| compound | space group | system | method | result | measured |
|---|---|---|---|---|---|
| CaRhBi | #62 | - | GGA-PBEsol | lowest zone-center optical phonon frequency (negative if imaginary) 46.21 cm-1 | - |
| In₄TeSe₂S | #6 | germanium at the indium position (GeIn) (site 4 of 8), substituted fraction x = 1/16 | PET-OMat-S+D3(BJ) (machine-learned potential) | ΔE_sub 1.24 eV | - |
| KCdBiCl₆ | #149 | (11-20) face, 13.8 Å thick | AM05 | conduction band minimum below the vacuum level 3.55 eV | - |
| PtS4F | P-1 | Br substituting for F, 1 in 4 | DD-r2SCANH | theoretical maximum bandgap in the neighbourhood of the Fermi energy 2.697 eV; theoretical gap between the highest occupied and lowest unoccupied levels 2.697 eV | - |
| FePd₂Cu | #123 | (110) face, 5.8 Å thick | GGA-PBEsol | total magnetic moment per atom 0.93 Bohr magnetons per atom | - |
| MgZr₆Al | #123 | tin at the aluminum position (SnAl), substituted fraction x = 1/4 | HSE | D(E) averaged from about 0.4 eV below to about 0.4 eV above E_F 0.724 states/eV per atom | - |
| chalcopyrite MgSiP₂ | #122 | titanium at the silicon position (TiSi), substituted fraction x = 1/8 | r²SCAN | theoretical maximum bandgap in the neighbourhood of the Fermi energy 1.514 eV; theoretical gap between the highest occupied and lowest unoccupied levels 1.514 eV | undoped MgSiP2 (chalcopyrite, I-42d): band gap 2.34 eV (UV-vis-NIR transmittance) |
| Ta₆Fe₇ | #166 | (10-11) face, 12.3 Å thick | GGA-PBEsol | total magnetic moment per atom 0.66 Bohr magnetons per atom | - |